Calculated properties

## Mo2TaW in No. 10
LAK results
N(E) within ~0.4 eV of EF: 0.410 states/eV per atom

## zinc-blende indium phosphide(110), d_slab = 10.5 Å
LAK results
electron affinity χ: 3.9 eV
experiment: electron affinity = 4.4 eV ((110) face, derived from the photoelectric threshold)

## AuBi2(111) in No. 225, d_slab = 12.3 Å
r2SCAN+D4 results
workfunction: 4.1 eV

## α-SnO in P4/nmm, sheet, 1 layer
DFT (LDA) results
E_vac − E_VBM: 5.5 eV
experiment: SnO (P4/nmm): ionisation energy = 4.65 eV (film, p-type, measured in air, photoelectron spectroscopy in air)

## Sb2STe2 in R3m
PBE0@PBE results
theoretical band gap: 1.1 eV

## Zr5C3Si2 in C2/m, As substituting for Si, 1 in 6
DFT (LDA) results
unit-cell edge length a: 5.694 Å
lattice parameter b: 3.289 Å
lattice constant c: 16.09 Å
average distance from the dopant site to its 6 nearest neighbors: 2.800 Å
relative change in mean atomic volume: 0.056 %

## Pb4Se5Sn(010) in No. 166, d_slab = 4.3 Å
DFT-PBE results
E_vac − E_VBM: 4.6 eV

## IrRu2(100) in No. 71, d_slab = 8.1 Å
MACE-MPA-0 (machine-learned potential) results
surface energy per unit area: 2.9 J/m²